{"formula": "potassium hexafluorohafnate", "sg": "Fm3̄m", "xc": "r2SCAN meta-GGA", "volume [Å³/atom]": 17.1}
{"formula": "Sc₂VTe₄", "sg": "C2/m", "xc": "r2SCAN meta-GGA", "mean surface energy of the equilibrium shape [J/m²]": 0.45, "share of the equilibrium shape on its main form of face [%]": 44, "flatness of the equilibrium shape": 1.563, "elongation of the equilibrium shape": 1.07, "sphericity of the equilibrium shape": 0.84, "formation energy of a 5 nm particle [eV per atom]": -1.109}
{"formula": "Bi₆WO₁₂", "sg": "R3̄", "case": "neutral Bi vacancy defect (Vac_Bi), Bi-rich", "xc": "r2SCAN meta-GGA", "defect formation energy [eV]": 5.13}
{"formula": "Sr₅Ga₂Bi", "sg": "I4/mcm", "xc": "r2SCAN+rVV10", "volume [Å³/atom]": 35.2}
{"formula": "C36 Laves phase MgNi₂", "xc": "r2SCAN meta-GGA", "density [g/cm³]": 6.14, "energy above competing phases [meV/atom]": -66, "cohesive energy [eV/atom]": 3.84, "states at Fermi level [per eV per atom]": 0.75}
{"formula": "La2SnI8", "sg": "C2/m", "xc": "r2SCAN+rVV10", "shear modulus [GPa]": 9, "Young's modulus [GPa]": 23}
{"formula": "(001)-oriented Sr₃La(CN₂)₂F₅ surface", "sg": "P1", "xc": "r2SCAN+rVV10", "surface energy [J/m2]": 0.67}
{"formula": "BiMg₂O₂(PO₄)", "sg": "Cmcm", "case": "(201) surface", "xc": "r2SCAN meta-GGA", "surface energy [J/m2]": 1.01}
{"formula": "Nb₃Ge₂", "sg": "P4/mbm", "case": "interstitial Cu (Cuᵢ)", "xc": "r2SCAN meta-GGA", "binding energy of one added Cu atom [eV]": -1.66, "volume that one added Cu atom takes up [Å³]": 11.8, "change of the cell's net moment with one Cu atom added [μB]": 0.00}
{"formula": "CdP4", "sg": "P21/c", "xc": "r2SCAN meta-GGA", "net moment [μB/atom]": 0.00}
{"formula": "Ruddlesden-Popper Ca₃Ti₂O₇", "lab value": "band gap 3.94 eV (single crystal, 300 K, optical absorption)", "xc": "an optimally tuned hybrid", "calculated band gap [eV]": 4.63}
{"formula": "Ag₁₁CuV₁₂F₇₂", "sg": "C2/m", "xc": "HSE06 hybrid DFT", "calculated band gap [eV]": 0.06}
{"formula": "ScAg₃Zn₈", "sg": "P3m1", "xc": "r2SCAN meta-GGA", "energy of formation [eV/atom]": -0.14}
{"formula": "Zn2Al2S5", "sg": "C2", "xc": "r2SCAN meta-GGA", "electronic permittivity by r2SCAN": 4.89}
{"formula": "Zn₁₆Si₁₆As₁₆P₁₅N", "sg": "C2", "xc": "r2SCANh", "calculated band gap [eV]": 1.88}
{"formula": "La₄Ir₂Te", "sg": "R3̄m", "xc": "r2SCAN+D4", "volume [Å³/atom]": 31.5}
{"formula": "Er₂MnIr₃", "sg": "P6₃/mmc", "xc": "r2SCAN meta-GGA", "energy of the cheapest swap of two unlike atoms [eV]": 0.64}
{"formula": "Ca₇Cu₁₆ZnS₁₆", "sg": "C2", "xc": "r2SCAN meta-GGA", "net moment [μB/atom]": 0.00}
{"formula": "(011)-oriented ordered Sn₀.₂₅Ge₀.₇₅O₂ surface", "sg": "Immm", "xc": "the study of adsorption in HSE06 (starting from r2SCAN's structures)", "adsorption energy of H by HSE06 [eV]": 0.12}
{"formula": "KSCN", "sg": "Pbcm", "xc": "r2SCAN meta-GGA", "depth of the self-trapped hole's level [eV]": 0.96, "hole self-trapping energy [eV]": 0.30}
{"formula": "Nd3FeO6", "sg": "Cmc21", "xc": "r2SCAN meta-GGA", "shear modulus [GPa]": 55, "Young's modulus [GPa]": 145}
{"formula": "(101̄0)-oriented SmFe₄Co surface", "sg": "P6̄m2", "xc": "r2SCAN meta-GGA", "adsorption energy of O by r2SCAN [eV]": -2.706}
{"formula": "YMn₂GeC", "sg": "Cmcm", "xc": "r2SCAN meta-GGA", "largest atomic moment [μB]": 2.50, "magnetisation [T]": 0.00, "size of the spin polarisation at Fermi level [%]": 0.00, "lead of parallel spins over the best other order [meV per magnetic atom]": -86}
{"formula": "Y₇WSi₈O₂₈", "sg": "P1", "xc": "r2SCAN0", "remark": "the magnetic order is undecided", "net moment [μB/atom]": 0.07}